First-principles data

formula, space group, case, theory, remark, highest Γ-point phonon frequency [cm-1], experiment
HfGe, "P3̄m1, No. 164", -, LDA, without LO-TO splitting, 252, -
marcasite-type ruthenium diarsenide, -, -, MACE-MPA-0 (machine-learned potential), without LO-TO splitting, 262, -
PbSnO₂, "P4mm, No. 99", +2.4% biaxial strain in the (001) plane, LDA, without LO-TO splitting, 416, -
CoPtNi₆, "Pmm2, No. 25", -, PET-OMat-S (machine-learned potential), without LO-TO splitting, 271, -
HfZrS₄, "P2/m, No. 10", +6.75% shear strain between [010] and [100], PBE+D3(BJ), without LO-TO splitting, 330, -
Al₃NP₂, "I4̄m2, No. 119", -, r2SCAN, without LO-TO splitting, 556, -
YRh₂Si₂, "I4/mmm, No. 139", at 4 GPa, r2SCAN, without LO-TO splitting, 470, -
Ag4Sn, Ccce, -, MACE-MPA-0 (machine-learned potential), without LO-TO splitting, 161, -
Ba₂SrZr₃O₉, "Pmm2, No. 25", -, rigid-ion Morse (force field), doubtful; without LO-TO splitting, 880, -
Ge₂SiC, "Pmm2, No. 25", "+2% uniaxial strain along [010], other dimensions held", PBE, without LO-TO splitting, 736, -
PdCoGeSi, Pmn21, -, PET-OMat-S (machine-learned potential), without LO-TO splitting, 415, -
tetragonal caesium superoxide, "I4/mmm, No. 139", -1% biaxial strain in the (001) plane, SevenNet-l3i5 (machine-learned potential), without LO-TO splitting, 1110, "unstrained CsO2 (I4/mmm): highest zone-centre phonon = 1136 cm⁻¹ (single crystal, Raman)"
Al₄As₃Sb, "Cm, No. 8", -, PBEsol, without LO-TO splitting, 360, -
NaLiSc₂Te₄, "P4/mmm, No. 123", -, AM05, without LO-TO splitting, 255, -
hcp elemental cadmium, "P6₃/mmc, No. 194", +2.25% uniaxial strain along [11-20], PET-MAD-S 1.6 (machine-learned potential), without LO-TO splitting, 93, -
ruthenium monosilicide, "P6̄m2, No. 187", -, SevenNet-l3i5 (machine-learned potential), without LO-TO splitting, 397, -
BaSrNI, "R3m, No. 160", -, PBE, without LO-TO splitting, 337, -
rocksalt magnesium monoxide, -, at 20 GPa, PBEsol, without LO-TO splitting, 490, "MgO (rocksalt, Fm-3m) at ambient pressure: highest zone-centre phonon = 401 cm⁻¹ (powder, IR absorption)"
MoSSe, "P6̄m2, No. 187", "+1.5% biaxial strain in the (0001) plane, other dimensions held", GFN1-xTB (tight binding), doubtful: it relaxed to a cell whose proportions differ from the given one's by over 8%; without LO-TO splitting, 381, "MoSSe (Janus 2H-type monolayer, P3m1): highest zone-centre phonon = 444 cm⁻¹ (monolayer, 10 K, Raman)"
Mg₅S₃Se₂, "R3m, No. 160", -, PBE, without LO-TO splitting, 389, -
Zr₂CSn MAX phase, "P6₃/mmc, No. 194", -, r2SCAN, without LO-TO splitting, 551, -
NbOTe, "Cmmm, No. 65", -, SevenNet-0 (machine-learned potential), without LO-TO splitting, 524, -
L10 FePd, P4/mmm, at 2.5 GPa, MEAM (force field), without LO-TO splitting, 172, -
beta-carborundum, -, -1% biaxial strain in the (001) plane, PBE+D3, without LO-TO splitting, 798, "unstrained SiC (3C (zinc blende), F-43m): highest zone-centre phonon = 797.5 cm⁻¹ (292 K, FTIR reflectance)"